DFT results

Calculations on TaNbN (space group Cm) with MACE-MPA-0 (machine-learned potential) yield a cell volume per atom of 13.7 Å3/atom.

Calculations on Au2SnBi (space group P-6m2) with DFT-r2SCAN yield a cell volume per atom of 24.5 Å3/atom.

With DFT-PBEsol, we obtain for Ba3SeTe2 (space group P-6m2) (P-6m2 order with 19% unlike pairs) a cell volume per atom of 39.7 Å3/atom.

As measured, unstrained CuInW2O8 (C2/c) has a volume of 11.68 Å³/atom (diffraction). Calculations on CuInW2O8 (space group P2) (-2% uniaxial strain along [001]) with DFT-PBEsol yield a cell volume per atom of 11.4 Å3/atom.